First-principles data

hybrid DFT (HSE06) run on A-type yttrium oxide finished: elastic stiffness coefficient c33 = 184.7 GPa, elastic stiffness coefficient c44 = 86.69 GPa, VRH Poisson's ratio = 0.352, longitudinal wave speed cL in a polycrystal = 6.250 km/s, transverse elastic wave velocity in the polycrystal = 2.987 km/s, Debye temperature derived from elastic moduli = 420.5 K [expt.: Y2O3 (Ia-3): Poisson's ratio = 0.298 (293 K), longitudinal speed of sound = 6.88 km/s (at room temperature, by a pulse-echo method, on a polycrystal); Y2O3 (cubic, Ia-3): transverse speed of sound = 3.609 km/s (polycrystal, 298 K, resonance), Debye temperature = 465 K (single crystal)]
DFT-PBEsol run on Os₄Ni₅ in I4/mmm finished: elastic stiffness coefficient c33 = 483.8 GPa, elastic stiffness coefficient c44 = 183.3 GPa, VRH Poisson's ratio = 0.297, longitudinal wave speed cL in a polycrystal = 5.509 km/s, transverse elastic wave velocity in the polycrystal = 2.962 km/s, Debye temperature derived from elastic moduli = 429.2 K
hybrid DFT (HSE06) run on Ti3Co4Cu in R-3m finished: elastic stiffness coefficient c33 = 340.6 GPa, elastic stiffness coefficient c44 = 49.67 GPa, VRH Poisson's ratio = 0.356, longitudinal wave speed cL in a polycrystal = 6.194 km/s, transverse elastic wave velocity in the polycrystal = 2.930 km/s, Debye temperature derived from elastic moduli = 427.8 K
HISS run on CaFeCoC₂ in I-4m2 finished: elastic stiffness coefficient c33 = 208.4 GPa, elastic stiffness coefficient c44 = 32.01 GPa, VRH Poisson's ratio = 0.251, longitudinal wave speed cL in a polycrystal = 7.184 km/s, transverse elastic wave velocity in the polycrystal = 4.140 km/s, Debye temperature derived from elastic moduli = 609.4 K
DFT (r2SCAN) run on TaMoSi₂C₄ in P3m1 finished: elastic stiffness coefficient c33 = 395.8 GPa, elastic stiffness coefficient c44 = 59.86 GPa, VRH Poisson's ratio = 0.309, longitudinal wave speed cL in a polycrystal = 7.173 km/s, transverse elastic wave velocity in the polycrystal = 3.768 km/s, Debye temperature derived from elastic moduli = 548.5 K
DFT-PBEsol run on Sr₂In₆Si in P-3m1 finished: elastic stiffness coefficient c33 = 69.76 GPa, elastic stiffness coefficient c44 = 20.59 GPa, VRH Poisson's ratio = 0.297, longitudinal wave speed cL in a polycrystal = 3.375 km/s, transverse elastic wave velocity in the polycrystal = 1.812 km/s, Debye temperature derived from elastic moduli = 202.7 K
DFT (r2SCAN) run on Ta3TiC2Ge2 in P3m1 finished: elastic stiffness coefficient c33 = 316.0 GPa, elastic stiffness coefficient c44 = 168.4 GPa, VRH Poisson's ratio = 0.300, longitudinal wave speed cL in a polycrystal = 5.408 km/s, transverse elastic wave velocity in the polycrystal = 2.888 km/s, Debye temperature derived from elastic moduli = 399.2 K
hybrid DFT (HSE06) run on TiGaCl₆ in R-3 finished: elastic stiffness coefficient c33 = 71.94 GPa, elastic stiffness coefficient c44 = 29.45 GPa, VRH Poisson's ratio = 0.145, longitudinal wave speed cL in a polycrystal = 4.353 km/s, transverse elastic wave velocity in the polycrystal = 2.806 km/s, Debye temperature derived from elastic moduli = 324.4 K
DFT (r2SCAN) run on Ba₅Mg₆ in P-6m2 finished: elastic stiffness coefficient c33 = 36.48 GPa, elastic stiffness coefficient c44 = 6.21 GPa, VRH Poisson's ratio = 0.279, longitudinal wave speed cL in a polycrystal = 3.048 km/s, transverse elastic wave velocity in the polycrystal = 1.688 km/s, Debye temperature derived from elastic moduli = 163.0 K
HSEsol run on ScPt₆Cd in P4/mmm finished: elastic stiffness coefficient c33 = 307.4 GPa, elastic stiffness coefficient c44 = 106.2 GPa, VRH Poisson's ratio = 0.341, longitudinal wave speed cL in a polycrystal = 4.392 km/s, transverse elastic wave velocity in the polycrystal = 2.158 km/s, Debye temperature derived from elastic moduli = 290.0 K
DFT-PBEsol run on In2CrO6 in I-42m, on the lattice of In2MoO6 finished: elastic stiffness coefficient c33 = 195.0 GPa, elastic stiffness coefficient c44 = 23.30 GPa, VRH Poisson's ratio = 0.346, longitudinal wave speed cL in a polycrystal = 5.498 km/s, transverse elastic wave velocity in the polycrystal = 2.670 km/s, Debye temperature derived from elastic moduli = 381.1 K
DFT (r2SCAN) run on PbZrN₂ in R-3m, on the lattice of CaZrN2 finished: elastic stiffness coefficient c33 = 425.2 GPa, elastic stiffness coefficient c44 = 136.2 GPa, VRH Poisson's ratio = 0.289, longitudinal wave speed cL in a polycrystal = 6.413 km/s, transverse elastic wave velocity in the polycrystal = 3.495 km/s, Debye temperature derived from elastic moduli = 490.1 K
DFT (r2SCAN) run on Mo₂CrNbN₄ in P-3m1 finished: elastic stiffness coefficient c33 = 773.0 GPa, elastic stiffness coefficient c44 = 233.2 GPa, VRH Poisson's ratio = 0.236, longitudinal wave speed cL in a polycrystal = 8.837 km/s, transverse elastic wave velocity in the polycrystal = 5.193 km/s, Debye temperature derived from elastic moduli = 802.4 K
DFT-PBEsol run on CaAg6Sn2 in P4/mmm finished: elastic stiffness coefficient c33 = 123.1 GPa, elastic stiffness coefficient c44 = 26.85 GPa, VRH Poisson's ratio = 0.379, longitudinal wave speed cL in a polycrystal = 3.542 km/s, transverse elastic wave velocity in the polycrystal = 1.565 km/s, Debye temperature derived from elastic moduli = 191.5 K
PBEsol+D3 run on LiLa2AuO2S2 in P-4m2 finished: elastic stiffness coefficient c33 = 99.17 GPa, elastic stiffness coefficient c44 = 25.25 GPa, VRH Poisson's ratio = 0.314, longitudinal wave speed cL in a polycrystal = 4.321 km/s, transverse elastic wave velocity in the polycrystal = 2.251 km/s, Debye temperature derived from elastic moduli = 290.7 K
hybrid DFT (HSE06) run on RhRu₆Pt in P-6m2 finished: elastic stiffness coefficient c33 = 691.4 GPa, elastic stiffness coefficient c44 = 140.1 GPa, VRH Poisson's ratio = 0.280, longitudinal wave speed cL in a polycrystal = 6.499 km/s, transverse elastic wave velocity in the polycrystal = 3.594 km/s, Debye temperature derived from elastic moduli = 501.6 K